DFT results

We ran GGA-PBE on SrPbZrSnO6 (I-4) and found that its density is 7.096 g/cm³, its mean distance to the nearest neighbour is 2.198 Å, its lattice constant a is 5.802 Å, its lattice constant c is 8.353 Å and its mean distance from the Sn site to its 6 nearest neighbours is 2.084 Å.
We ran r2SCAN meta-GGA on ScBiAl2O6 (P4/mmm) and found that its density is 6.697 g/cm³, its mean distance to the nearest neighbour is 1.991 Å, its lattice constant a is 5.221 Å, its lattice constant c is 3.674 Å and its mean distance from the Sc site to its 12 nearest neighbours is 2.580 Å.
When ZrNbGe4 (F222) is calculated with r2SCAN meta-GGA, the density is 7.681 g/cm³, the mean distance to the nearest neighbour is 2.679 Å, the lattice constant a is 5.153 Å, the lattice constant b is 8.854 Å, the lattice constant c is 8.996 Å and the mean distance from the Zr site to its 10 nearest neighbours is 2.863 Å.
When Ba4Zr3SnO12 (Im-3m) is calculated with DFT-LDA, the density is 6.611 g/cm³, the mean distance to the nearest neighbour is 2.241 Å, the lattice constant a is 8.289 Å and the mean distance from the Sn site to its 6 nearest neighbours is 2.065 Å.
We ran GGA-PBE on Be3ZnS2Se2 (I4/mmm) and found that its density is 4.364 g/cm³, its mean distance to the nearest neighbour is 2.357 Å, its lattice constant a is 4.982 Å, its lattice constant c is 9.645 Å and its mean distance from the Be site to its 6 nearest neighbours is 2.448 Å.
We ran GGA-PBEsol on RuVO4 (Cmmm) and found that its density is 6.044 g/cm³, its mean distance to the nearest neighbour is 1.901 Å, its lattice constant a is 6.519 Å, its lattice constant b is 6.620 Å, its lattice constant c is 2.750 Å and its mean distance from the Ru site to its 6 nearest neighbours is 1.972 Å.
Measurements on In (face-centred tetragonal, I4/mmm) find a density of 7.31 g/cm³ (293 K). We ran GGA-PBEsol on indium (R-3m) and found that its density is 7.540 g/cm³, its mean distance to the nearest neighbour is 3.244 Å, its lattice constant a is 3.348 Å, its lattice constant c is 7.817 Å and its mean distance from the In site to its 6 nearest neighbours is 3.244 Å.
Experiment gives GeO2 (amorphous) a density of 3.667 g/cm³. When α-PbO2-type germanium dioxide is calculated with GGA-PBE, the density is 6.067 g/cm³, the mean distance to the nearest neighbour is 1.897 Å, the lattice constant a is 4.374 Å, the lattice constant b is 5.410 Å, the lattice constant c is 4.840 Å and the mean distance from the Ge site to its 6 nearest neighbours is 1.922 Å.
When unstrained TaC (cubic, Fm-3m) is measured, the density is 14.65 g/cm³ (single crystal, 298 K). When B1 tantalum carbide (ε_biax = +0.75% in the (110) plane) is calculated with GGA-PBEsol, the density is 14.50 g/cm³, the mean distance to the nearest neighbour is 2.223 Å, the shortest distance from Ta to its first shell of neighbours is 2.223 Å, the longest distance from Ta to its first shell of neighbours is 2.237 Å and the strain normal to the (110) plane is -0.524 %.
When TaNb5N6 (Cm) is calculated with r2SCAN meta-GGA, the density is 9.295 g/cm³, the mean distance to the nearest neighbour is 2.215 Å, the lattice constant a is 10.70 Å, the lattice constant b is 2.904 Å, the lattice constant c is 8.715 Å and the β of the conventional cell is 105.8 °.
In experiments on Y2O3 (cubic, Ia-3), the density is 5 g/cm³. When A-type yttrium oxide is calculated with GGA-PBEsol, the density is 5.659 g/cm³, the mean distance to the nearest neighbour is 2.257 Å, the lattice constant a is 3.637 Å, the lattice constant c is 5.785 Å and the mean distance from the Y site to its 7 nearest neighbours is 2.356 Å.
When SnSeTe (P3m1) (external pressure of 2 GPa) is calculated with PBE+D3(BJ), the density is 6.895 g/cm³, the mean distance to the nearest neighbour is 2.857 Å and the mean distance from the Sn site to its 6 nearest neighbours is 2.876 Å.
We ran GGA-PBEsol on BaCaNb2O6 (P4/mmm) and found that its density is 5.839 g/cm³, its mean distance to the nearest neighbour is 2.165 Å, its lattice constant a is 4.029 Å, its lattice constant c is 8.046 Å and its mean distance from the Ba site to its 12 nearest neighbours is 2.888 Å.
As measured, MgC2 (tetragonal, ThC2 type) has a density of 2.07 g/cm³ (X-ray). We ran GGA-PBEsol on magnesium acetylide (C2/c) and found that its density is 2.244 g/cm³, its mean distance to the nearest neighbour is 1.598 Å, its lattice constant a is 5.900 Å, its lattice constant b is 3.686 Å, its lattice constant c is 7.088 Å and its β of the conventional cell is 111.9 °.
When NaLiTe (P4/nmm) is calculated with GGA-PBE, the density is 3.443 g/cm³, the mean distance to the nearest neighbour is 2.931 Å, the lattice constant a is 4.542 Å, the lattice constant c is 7.366 Å and the mean distance from the Li site to its 4 nearest neighbours is 2.812 Å.
We ran GGA-PBEsol on CrSeO4 (C2/c) and found that its density is 3.494 g/cm³, its mean distance to the nearest neighbour is 1.731 Å, its lattice constant a is 8.147 Å, its lattice constant b is 5.889 Å, its lattice constant c is 7.777 Å and its β of the conventional cell is 96.61 °.
We ran GGA-PBEsol on In2GaS3 (P-3m1) and found that its density is 5.329 g/cm³, its mean distance to the nearest neighbour is 2.709 Å, its lattice constant a is 3.878 Å, its lattice constant c is 9.466 Å and its mean distance from the S site to its 6 nearest neighbours is 2.739 Å.
We ran GGA-PBEsol on InGe (I-4m2) and found that its density is 7.037 g/cm³, its mean distance to the nearest neighbour is 2.819 Å, its lattice constant a is 5.436 Å, its lattice constant c is 2.994 Å and its mean distance from the In site to its 6 nearest neighbours is 2.877 Å.
Measurements on ZnSe (cubic, F-43m) find a density of 5.26 g/cm³. We ran GGA-PBEsol on ZnSe (P6222) and found that its density is 5.936 g/cm³, its mean distance to the nearest neighbour is 2.477 Å, its lattice constant a is 3.947 Å, its lattice constant c is 8.978 Å and its mean distance from the Se site to its 4 nearest neighbours is 2.477 Å.
We ran GGA-PBE on Ba2ZrTiO6 (Amm2) and found that its density is 5.986 g/cm³, its mean distance to the nearest neighbour is 2.203 Å, its lattice constant a is 4.160 Å, its lattice constant b is 8.245 Å, its lattice constant c is 8.246 Å and its mean distance from the Ba site to its 12 nearest neighbours is 2.924 Å.
We ran GGA-PBE on ZrSnO4 (Pc) and found that its density is 6.217 g/cm³, its mean distance to the nearest neighbour is 2.053 Å, its lattice constant a is 5.211 Å, its lattice constant b is 5.072 Å, its lattice constant c is 5.556 Å and its β of the conventional cell is 94.79 °.
We ran PBE+D3(BJ) on VNbS2Se2 (P3m1) and found that its density is 5.345 g/cm³, its mean distance to the nearest neighbour is 2.451 Å, its lattice constant a is 3.295 Å, its lattice constant c is 12.09 Å and its mean distance from the V site to its 6 nearest neighbours is 2.436 Å.
We ran DFT-LDA on CdCuO2 (P4/mmm) and found that its density is 7.902 g/cm³, its mean distance to the nearest neighbour is 2.029 Å, its lattice constant a is 3.791 Å, its lattice constant c is 3.040 Å and its mean distance from the Cd site to its 8 nearest neighbours is 2.430 Å.
When NaCoO2 (R-3m) is measured, a = 2.889, c = 15.609 Å (O3 three-layer trigonal, single crystal, hexagonal setting, single-crystal diffraction). We ran GGA-PBEsol on α-sodium cobalt oxide and found that its density is 5.074 g/cm³, its mean distance to the nearest neighbour is 2.025 Å, its lattice constant a is 2.891 Å, its lattice constant c is 15.45 Å and its mean distance from the Co site to its 6 nearest neighbours is 1.926 Å.